Calculated properties

Calculations on WMo$_2$Al (space group Ama2) with DFT-r2SCAN yield a lattice parameter along the a axis of 4.932 angstrom, a b of 7.023 angstrom, a cell parameter along the c axis of 7.023 angstrom, a theoretical density of 11.00 g/cm³ and an average nearest-neighbour interatomic distance of 2.546 angstrom.
With DFT-HSE06, we obtain for LiLuNiSn (space group F-43m) a lattice parameter along the a axis of 6.438 angstrom, a theoretical density of 8.944 g/cm³ and an average nearest-neighbour interatomic distance of 2.788 angstrom.
Calculations on ordered In$_{0.2}$Al$_{0.8}$Sb (space group Imm2) ((001) biaxial strain, ε = +3%) with DFT-r2SCAN yield a lattice parameter along the a axis of 4.553 angstrom, a b of 22.76 angstrom, a cell parameter along the c axis of 6.061 angstrom, a theoretical density of 4.398 g/cm³, an average nearest-neighbour interatomic distance of 2.713 angstrom and a smallest first-neighbour distance of indium of 2.824 angstrom.
With DFT-r2SCAN, we obtain for Cd2Hg2ZnSe5 (space group R3m) a lattice parameter along the a axis of 4.280 angstrom, a cell parameter along the c axis of 52.69 angstrom, a theoretical density of 6.475 g/cm³ and an average nearest-neighbour interatomic distance of 2.599 angstrom.
Calculations on MgP$_4$ (magnesium tetraphosphide) (space group P2$_1$/c) with DFT-HSE06 yield a lattice parameter along the a axis of 5.168 angstrom, a b of 5.089 angstrom, a cell parameter along the c axis of 7.538 angstrom, a theoretical density of 2.510 g/cm³, an average nearest-neighbour interatomic distance of 2.266 angstrom and a lattice parameter β (conventional cell) of 98.48 degrees. Experiment gives it a = 5.144, b = 5.085, c = 7.526 Å (on the paper's own axes) and a density of 2.56 g/cm³ (CdP4 type, powder, directly measured density).
Calculations on HfZrZnIn (space group I4/mmm) (at 15 GPa) with DFT-r2SCAN yield a lattice parameter along the a axis of 4.165 angstrom, a cell parameter along the c axis of 16.34 angstrom, a theoretical density of 10.54 g/cm³, an average nearest-neighbour interatomic distance of 2.823 angstrom, a smallest first-neighbour distance of indium of 2.945 angstrom and a maximum distance from In to its first-shell neighbors of 3.069 angstrom.
Calculations on In$_2$GaAsSb$_2$ (space group P-4m2) (at 6 GPa) with DFT-r2SCAN yield a lattice parameter along the a axis of 4.292 angstrom, a cell parameter along the c axis of 18.25 angstrom, a theoretical density of 6.105 g/cm³, an average nearest-neighbour interatomic distance of 2.597 angstrom, a smallest first-neighbour distance of gallium of 2.584 angstrom and a maximum distance from Ga to its first-shell neighbors of 2.592 angstrom.
With DFT-r2SCAN, we obtain for KClF (space group I4/mmm) a lattice parameter along the a axis of 3.764 angstrom, a cell parameter along the c axis of 18.48 angstrom, a theoretical density of 2.372 g/cm³, an average nearest-neighbour interatomic distance of 2.369 angstrom and an average distance d$_{avg}$ from K to the 5 nearest atoms of 2.664 angstrom.